| Crystal | Symmetry | Case | Functional | V/N [Å^3/atom] | measured |
|---|---|---|---|---|---|
| AlB2-type lutetium diboride | - | - | r2SCAN | 11.2 | volume 11.26 Å³/atom (diffraction) |
| MgCdZnO3 | No. 156 | -0.75% strain applied along the [1-100] axis | CHGNet 0.3.0 (machine-learned potential) | 11.1 | - |